Calculated properties

Zr₂Pd₃Au₂ (C2/m) was studied in r²SCAN, where its volume equals 17.1 Å³/atom.

Ti2NiRuSb2 (I-42d) was studied in r²SCAN, where its volume equals 18.1 Å³/atom.

AgZn₃Al (Cm) was studied in r²SCAN, where its volume equals 15.2 Å³/atom.

ScHf₄Zr₄ (I4/mmm) was studied in r²SCAN, where its volume equals 23.0 Å³/atom.

ZnGa (Cmcm) was studied in r²SCAN, where its volume equals 16.0 Å³/atom.

SrPbO₂ (P2₁/m) was studied in r²SCAN+rVV10, where its volume equals 19.2 Å³/atom.

Within r²SCAN, CrMn₂GaN (P4/mmm) is found to have a volume of 12.4 Å³/atom.

Within r²SCAN, CaIr₂GaAs (P4/nmm) is found to have a volume of 17.8 Å³/atom.

Within r²SCAN, NaSbS2 (C2/m) is found to have a volume of 23.6 Å³/atom. In the lab, NaSbS2 (P-1) shows a volume of 23.95 Å³/atom (diffraction).

CrH16C8O2Br2 (P-1) was studied in r²SCAN+rVV10, where its volume equals 9.1 Å³/atom. Measurements on CrH16C8O2Br2 (P-1) find a volume of 9.59 Å³/atom (203 K, diffraction).

Al₂SeSBr₂ (Cm) was studied in r²SCAN+rVV10, where its volume equals 27.1 Å³/atom.

Within r²SCAN+rVV10, ordered Cs₀.₆Li₀.₄Br (Imm2) is found to have a volume of 33.0 Å³/atom.